Calculated properties

- lanarkite-type MoPb₂O₅, uniaxial strain ∥ [100]: +3%: DFT (PBEsol) atomic volume 17.4 Å^3/atom; vs lab value: unstrained MoPb2O5 (C2/m): volume 16.98 Å³/atom (diffraction)
- gallium aluminum oxide GaAlO₃ (space group Cm, No. 8), biaxially strained by -1.6% in the (100) plane: DFT (PBEsol) atomic volume 9.9 Å^3/atom
- SnSi2GeO8 (space group C2): MACE-MPA-0+D3(BJ) (machine-learned potential) atomic volume 15.2 Å^3/atom
- tantalum molybdenum ruthenium silicide Ta₂MoRu₃Si₃ (space group Amm2, No. 38): DFT (PBEsol) atomic volume 14.2 Å^3/atom
- MoZrCrN3 (space group P3m1): DFT (r2SCAN) (remark: not the ground state) atomic volume 10.4 Å^3/atom
- ideal beta-cristobalite GeO2 (space group Fd-3m), -2% biaxial strain in the (110) plane: AM05 atomic volume 21.1 Å^3/atom; vs lab value: unstrained GeO2 (P42/mnm): volume 9.20 Å³/atom (diffraction)
- Cu (space group Fm-3m): rev-vdW-DF2 atomic volume 11.9 Å^3/atom; vs lab value: volume 11.81 Å³/atom (diffraction)
- ReSTe (space group P-6m2), at 8 GPa: PBE+D3(BJ) atomic volume 18.0 Å^3/atom; vs lab value: ReSTe (F-43m) at ambient pressure: volume 21.19 Å³/atom (diffraction)
- BiSn (space group Fm-3m), +2% uniaxial strain along [110]: PBE+D3(BJ) atomic volume 31.4 Å^3/atom
- GaPO4 (space group I-4): DFT (PBE) atomic volume 15.6 Å^3/atom; vs lab value: GaPO4 (P3121): volume 12.60 Å³/atom (173 K, diffraction)
- TiHfBiLiO₆ (space group F4̄3m, No. 216), pressurized to 6 GPa: PET-OMat-S (machine-learned potential) atomic volume 12.3 Å^3/atom
- In2AsSb (space group R3m): DFT (PBE) atomic volume 33.0 Å^3/atom
- MgCdZn2Te4 (space group Cm): PBE+D3(BJ) atomic volume 31.3 Å^3/atom
- Ba2PbGeF12 (space group C2/m), -3% uniaxial strain along [010]: PW91 atomic volume 15.5 Å^3/atom
- 2H-WSe₂, biaxially strained by +1% in the (0001) plane: DFT (LDA) atomic volume 19.8 Å^3/atom; vs lab value: unstrained WSe2 (P63/mmc): volume 20.26 Å³/atom (diffraction)
- rutile VO2 (space group P42/mnm): CHGNet 0.3.0 (machine-learned potential) (remark: doubtful: it relaxed to a cell whose proportions differ from the given one's by over 8%) atomic volume 10.3 Å^3/atom; vs lab value: volume 9.77 Å³/atom (diffraction)
- cattierite (CoS₂): SevenNet-0 (machine-learned potential) atomic volume 13.9 Å^3/atom; vs lab value: volume 14.16 Å³/atom (295 K, diffraction)
- magnesium zinc oxide Mg₃Zn₅O₈ (space group P3m1, No. 156), ordered P3m1 structure with 38% unlike-atom pairs: DFT (PBEsol) atomic volume 11.8 Å^3/atom
- 4H-Ge (space group P63/mmc): DFT (PBE) atomic volume 24.0 Å^3/atom; vs lab value: Ge (Fd-3m): volume 22.63 Å³/atom (298 K, diffraction)
- Ba₃SeTe₂ (space group P6̄m2, No. 187): PET-OMat-S (machine-learned potential) atomic volume 42.1 Å^3/atom
- Ti-W compound Ti₂W₅ (space group Fmmm, No. 69): PET-MAD-S 1.6 (machine-learned potential) atomic volume 16.0 Å^3/atom
- BaCaTi2O6 (space group P4/mmm): DFT (PBE) atomic volume 12.3 Å^3/atom
- In₃N₂As (space group Imm2, No. 44): SevenNet-l3i5 (machine-learned potential) atomic volume 19.7 Å^3/atom
- rutile TiO₂, biaxially strained by -1.5% in the (110) plane: vdW-DF2 atomic volume 10.9 Å^3/atom; vs lab value: unstrained TiO2 (P42/mnm): volume 10.41 Å³/atom (diffraction)